Se6 Sn2 Ti1 (No. 162), cell parameters taken from TiSn₂S₆
functional: mTASK
computed minimum direct energy gap: 0.600 eV

Li2 O1 (No. 136), +3% (001) biaxial strain
functional: HSE
computed minimum direct energy gap: 4.721 eV

Na3Ca3P2Sb (P-62m), on the lattice of Na3Sr3P2Sb
functional: DD-RSH-CAM
computed minimum direct energy gap: 1.148 eV

Al2 N3 Sc1 (No. 119), uniaxially strained by -1% along [001]
functional: DD-RSH-CAM
computed minimum direct energy gap: 4.307 eV

Kr (No. 194), under 1 GPa
functional: ωB97X
computed minimum direct energy gap: 13.04 eV
observed: Kr (solid, Fm-3m) at ambient pressure: band gap = 11.7 eV (from Wannier series limit, n=2 and 3 lines, optical exciton series)

Al1 Sb1 (No. 136), ε = -1.5% along [110], all other strain components zero
functional: DFT-LDA
computed minimum direct energy gap: 0.790 eV
observed: unstrained Al1 Sb1 (F-43m): smallest direct gap = 2.39 eV (extrapolated to 0 K)

BiAlSb2S6 (R3m)
functional: MS1
computed minimum direct energy gap: 0.961 eV

Ga1 Nb1 O4 (No. 109)
functional: revPBE0
computed minimum direct energy gap: 4.255 eV